Computed values

Calculations on In<sub>4</sub>SbP<sub>3</sub> (P-43m, No. 215) with DFT (PBE) yield a bulk modulus of 52 GPa.
Calculations on matlockite-type SrFBr (-3% strain along the [110] axis, no transverse cell relaxation) with DFT (PBE) yield a strain energy E<sub>s</sub> of 5.650 meV per atom and a uniaxial tensile stress (negative in compression) of -2.556 GPa.
Calculations on barium iron tantalate (P4/mmm, No. 123) (-3% uniaxial strain parallel to [110]) with r2SCAN meta-GGA (remark: not the ground state) yield a cell parameter a of 3.981 Å, a cell length c of 8.415 Å, a density of 7.569 g/cm³, a mean nearest-neighbour distance of 2.139 Å, a shortest Ta–neighbor distance in the first coordination shell of 1.974 Å and a maximum distance from Ta to its first-shell neighbors of 1.990 Å.
Calculations on selenium (Pmc2<sub>1</sub>, No. 26) (at a pressure of 4.5 GPa) with DFT-LDA (remark: doubtful) yield a D(E) averaged from about 0.2 eV below to about 0.2 eV above E<sub>F</sub> of 0.447 states/eV per atom, an average Fermi velocity of 12.69 10⁵ m/s and an enthalpy difference with respect to the C2/m structure of 0.800 meV per atom.
Calculations on BaSrTi2O6 (Cm) with DFT (PBE) yield a closest interatomic contact involving titanium of 1.852 Å.
With DFT (PBEsol), we obtain for lithium niobate (C2/m, No. 12) ((001) biaxial strain, ε = -0.5%) a strain energy E<sub>s</sub> of 0.709 meV per atom and an average of the two in-plane principal stresses (tension taken as positive) of -1.311 GPa.
Calculations on corundum-type indium oxide (R-3c, No. 167) (under biaxial strain of +3.6% in the (0001) plane, other dimensions fixed) with PET-OMAD-S+D3(BJ) (machine-learned potential) yield a strain energy E<sub>s</sub> of 40.17 meV per atom and an average of the two in-plane principal stresses (tension taken as positive) of 13.10 GPa.
Calculations on InGa<sub>5</sub>N<sub>6</sub> (Cm, No. 8) ((001) biaxial strain, ε = +1.5%) with HSE06@PBE yield a calculated minimum direct band gap of 2.380 eV.
With DFT (PBE), we obtain for Fe<sub>3</sub>CoPd<sub>4</sub>Ni<sub>4</sub> (Pmm2, No. 25) ((001) biaxial strain, ε = +1.6%) a D(E) averaged from about 0.4 eV below to about 0.4 eV above E<sub>F</sub> of 0.872 states/eV per atom, a spin polarisation near the Fermi level of -63.28 % and a max. atomic spin moment m<sub>s</sub> of 3.090 μB.
Calculations on ZnWO<sub>3</sub> (R-3c, No. 167) with DFT (PBE) yield a D(E) averaged from about 0.2 eV below to about 0.2 eV above E<sub>F</sub> of 0.417 states/eV per atom.
With SevenNet-l3i5 (machine-learned potential), we obtain for LuAl<sub>3</sub>O<sub>6</sub> (R3, No. 146) ((11-20) biaxial strain, ε = +1.5%) a V/N of 9.9 Å^3/atom.
Calculations on vanadium(II) fluoride (P4<sub>2</sub>/mnm, No. 136) (under biaxial strain of +1% in the (001) plane, other dimensions fixed) with MACE-MPA-0 (machine-learned potential) (remark: without LO-TO splitting) yield an ω<sub>max</sub>(Γ) of 415 cm^-1.
Calculations on WMoN2 (Cc) (-3% biaxial strain in the (001) plane) with r2SCAN meta-GGA yield a D(E) averaged from about 0.4 eV below to about 0.4 eV above E<sub>F</sub> of 0.387 states/eV per atom and an average of the two in-plane principal stresses (tension taken as positive) of -18.04 GPa.
With DFT (PBE), we obtain for NiAuSn<sub>8</sub> (C222, No. 21) ((100) biaxial strain, ε = +2.4%) a D(E) averaged from about 0.2 eV below to about 0.2 eV above E<sub>F</sub> of 0.414 states/eV per atom.
With PBE+D3(BJ), we obtain for GeSiAs2Cl2 (C2) (+1.5% biaxial strain in the (001) plane) a strain energy E<sub>s</sub> of 0.723 meV per atom and an average of the two in-plane principal stresses (tension taken as positive) of 0.283 GPa.
With PET-MAD-S 1.6 (machine-learned potential), we obtain for ZrTa<sub>2</sub>C<sub>3</sub> (C2/c, No. 15) a V/N of 11.7 Å^3/atom.
As measured, unstrained CsTiBr3 (P63/mmc) has a volume of 32.27 Å³/atom (diffraction). Calculations on CsTiBr<sub>3</sub> (P6<sub>3</sub>/mmc, No. 194) (+1% uniaxial strain parallel to [1-100]) with DFT (PBE) yield a V/N of 33.4 Å^3/atom.
Calculations on B<sub>5</sub>P<sub>3</sub>Sb<sub>2</sub> (R3m, No. 160) with r2SCAN meta-GGA yield a ΔH<sub>f</sub> of 0.00 eV atom⁻¹.
With MACE-MPA-0 (machine-learned potential), we obtain for W<sub>5</sub>Co<sub>2</sub>MnNi<sub>2</sub> (P4/mmm, No. 123) a V/N of 13.3 Å^3/atom.
With DFT (PBEsol), we obtain for K<sub>2</sub>Sr<sub>3</sub>La<sub>2</sub>O<sub>7</sub> (Immm, No. 71) (+1.2% uniaxial strain parallel to [100]) a maximum distance from O to its first-shell neighbors of 2.858 Å and an average transverse strain of -0.327 %.
Calculations on HfN (P63/mmc) (-1.2% uniaxial strain along [0001]) with DFT (PBE) yield a D(E) averaged from about 0.2 eV below to about 0.2 eV above E<sub>F</sub> of 0.248 states/eV per atom, a strain energy E<sub>s</sub> of 2.750 meV per atom and a uniaxial tensile stress (negative in compression) of -6.317 GPa.
Calculations on LiMgAs (F-43m) (+1.5% uniaxial strain along [001]) with GW (G0W0@PBE) yield a calculated bandgap of 1.99 eV.
With DFT (PBEsol), we obtain for Hf<sub>4</sub>AuMgAl<sub>6</sub> (C2/m, No. 12) a D(E) averaged from about 0.4 eV below to about 0.4 eV above E<sub>F</sub> of 0.571 states/eV per atom.
Calculations on TiTa2NbO8 (Pmmm) with PET-OMat-S (machine-learned potential) yield a lowest Γ-point phonon frequency excluding acoustic modes (imaginary reported as negative) of 51.88 cm^-1.